CoNi5Al9 (R3, rhombohedral) by MEAM (force field) -> volume 14.0 A^3/atom
WVO4(100) surface (Pmn21, orthorhombic), film thickness 5.6 Å by DFT (PBEsol) -> surface energy per unit area 1.46 J/m²
Sc2Ni2Si(100) surface (Immm, orthorhombic), film thickness 5.8 Å by DFT (PBEsol) -> density of states N(E) averaged over approximately E_F ± 0.2 eV 0.809 states/eV per atom
MgGa2Te4(101) surface (I-42m, tetragonal), film thickness 16.1 Å by r2SCAN meta-GGA -> surface energy per unit area 0.32 J/m²
Rh5Zn, (101)-cut slab, parent-cubic {331} orientation, thickness of about 10 Å, with replacement of the outermost rhodium by platinum by DFT (PBEsol) -> computed electronic band gap 0.00 eV
NaF3(11-20) surface (R-3m, rhombohedral), film thickness 7.4 Å by HSE06 hybrid DFT -> IP 9.50 eV
NiTl2OsO6 (Fm-3m, cubic), neutral vacancy on the Tl sublattice (V_Tl), 40-atom supercell, elemental reference states by r2SCAN meta-GGA (remark: not the ground state; doubtful) -> E_form 1.97 eV
α-GeTe (R3m), Pb substituting for Ge, 1 in 27 by AM05 (remark: doubtful: it includes the strain energy of another functional's geometry) -> ΔE_sub -0.30 eV
Cd2Hg2S3Te (Pm, monoclinic), neutral Te on the S site (Te_S) (site 2 of 3), 32-atom supercell by r2SCAN meta-GGA -> mean outward displacement of first-shell atoms from the defect site 0.216 Å, largest displacement of a host atom 0.251 Å
alpha-tungstia (P4/ncc, tetragonal), Ag-on-W substitution (Ag_W), 1 of 8 replaced by DFT (PBEsol) -> lattice parameter a 5.300 Å, lattice parameter c 7.681 Å, average distance from the dopant site to its 5 nearest neighbors 1.987 Å, change in cell volume per atom -0.509 %
Mg2PN3 (Cmc21) by DD-RSH-CAM -> computed maximum gap around the Fermi energy 6.085 eV, computed HOMO-LUMO gap 6.085 eV [experimental value: band gap 5.0 eV (powder, diffuse reflectance)]
Zr3RuZn2(10-10) surface (P-3m1, trigonal), film thickness 15.9 Å by DFT (PBEsol) -> surface energy per unit area 1.82 J/m²
CsLaSTe(11-20) surface (R3m, rhombohedral), film thickness 11.2 Å by HSE06 hybrid DFT -> conduction band minimum below the vacuum level 1.98 eV
Ag2SnTe3(010) surface (Fdd2, orthorhombic), film thickness 20.3 Å by PET-OMat-S (machine-learned potential) -> surface energy per unit area 0.25 J/m²
platinum ditelluride (P-3m1, trigonal), Sb-on-Pt substitution (Sb_Pt), 1 of 9 replaced by r²SCAN+rVV10 -> density of states N(E) averaged over approximately E_F ± 0.4 eV 0.368 states/eV per atom
VSe2H (R3m, rhombohedral), two-dimensional (2D) nanosheet, 1-layer by r2SCAN meta-GGA -> IP 6.10 eV
Ta2WMoSe8 (P-6m2, hexagonal), P-on-Se substitution (P_Se) (site 2 of 4), 1 of 32 replaced by HSE06+D3(BJ) (remark: doubtful: the cell isn't fully relaxed) -> density of states N(E) averaged over approximately E_F ± 0.4 eV 0.314 states/eV per atom
Pb3Sn2S2Se3 (R3m), (11-20) surface, 6.3 Å film by DFT-LDA (remark: doubtful: the cells may differ in a second way, such as a distortion that only some of them made, so their differences needn't come from the stated change) -> IP 4.72 eV
PdPt23Te12 (Cm) by r²SCAN+SOC -> density of states N(E) averaged over approximately E_F ± 0.4 eV 0.446 states/eV per atom
Ni3Sb (Pm-3n, cubic), Pb-on-Sb substitution (Pb_Sb), 1 of 8 replaced by r2SCAN meta-GGA -> density of states N(E) averaged over approximately E_F ± 0.4 eV 1.154 states/eV per atom
ZrPt6Zn5 (Cmmm, orthorhombic) by DFT (PBEsol) -> E_f -0.66 eV/atom
Au4Ag3CdIn (Cm) by DFT (PBEsol) -> E_f -0.13 eV/atom
3R-YCuO2, Lu-on-Y substitution (Lu_Y), 1 of 7 replaced by TM -> computed maximum gap around the Fermi energy 2.593 eV, computed HOMO-LUMO gap 2.593 eV [experimental value: undoped YCuO2 (phase not stated): optical gap 3.5 eV]
LaPt2Ga (P63/mmc), (10-10) surface, 15.2 Å film by HISS (remark: doubtful: it includes the strain energy of another functional's geometry) -> surface energy per unit area 1.68 J/m²